{"formula": "orthorhombic Al2NP", "sg": "Amm2, orthorhombic", "xc": "rVV10", "average volume per atom [A^3/atom]": 18.2}
{"formula": "ilmenite-type magnesium metastannate", "xc": "DFT (PBE)", "average volume per atom [A^3/atom]": 11.7}
{"formula": "hexagonal HfWN2", "sg": "P-6, hexagonal", "xc": "DFT (PBEsol)", "average volume per atom [A^3/atom]": 11.3}
{"formula": "AuCuSn2", "sg": "P-31m", "xc": "r2SCAN+D3(BJ)", "average volume per atom [A^3/atom]": 20.6}
{"formula": "indium arsenide (InAs)", "case": "(001) biaxial strain, ε = -4.5%", "xc": "MACE-MPA-0 (machine-learned potential)", "average volume per atom [A^3/atom]": 28.7, "observed": "unstrained InAs (F-43m): volume 27.79 Å³/atom (diffraction)"}
{"formula": "tetragonal cobalt (Co)", "sg": "I4/mmm, tetragonal", "xc": "DFT (PBE)", "average volume per atom [A^3/atom]": 11.0, "observed": "Co (Fm-3m): volume 11.13 Å³/atom (diffraction)"}
{"formula": "Ba2ZrHfO6", "sg": "P4/mmm", "xc": "DFT (PBE)", "average volume per atom [A^3/atom]": 15.0}
{"formula": "rhombohedral Zn2InAl3O8", "sg": "R-3m, rhombohedral", "xc": "r2SCAN meta-GGA", "average volume per atom [A^3/atom]": 10.2}
{"formula": "MoWO5", "sg": "I4mm", "xc": "PET-OMat-S (machine-learned potential)", "average volume per atom [A^3/atom]": 18.7}
{"formula": "tetragonal SiGe", "sg": "I-4m2, tetragonal", "xc": "DFT (PBE)", "average volume per atom [A^3/atom]": 17.3}
{"formula": "Ga2Al2B3As7", "sg": "I-4m2", "case": "-1.2% uniaxial strain along [100]", "xc": "PET-MAD-S 1.6 (machine-learned potential)", "average volume per atom [A^3/atom]": 18.5}
{"formula": "rhombohedral TiCo", "sg": "R-3m, rhombohedral", "xc": "MEAM (force field)", "average volume per atom [A^3/atom]": 13.3}
{"formula": "hexagonal close-packed titanium", "case": "(0001) biaxial strain, ε = +0.5%", "xc": "MACE-MPA-0 (machine-learned potential)", "average volume per atom [A^3/atom]": 17.4, "observed": "unstrained Ti (P63/mmc): volume 17.66 Å³/atom (diffraction)"}
{"formula": "hexagonal TiCu", "sg": "P-6m2, hexagonal", "case": "P = 7.5 GPa", "xc": "DFT-LDA", "average volume per atom [A^3/atom]": 12.7, "observed": "TiCu (P4/mmm) at ambient pressure: volume 14.08 Å³/atom (diffraction)"}
{"formula": "cubic ZnCdAl4O8", "sg": "F-43m, cubic", "xc": "r2SCAN meta-GGA", "average volume per atom [A^3/atom]": 10.0}
{"formula": "monoclinic MoVSn2S8", "sg": "C2/m, monoclinic", "xc": "MACE-MPA-0 (machine-learned potential)", "average volume per atom [A^3/atom]": 21.9}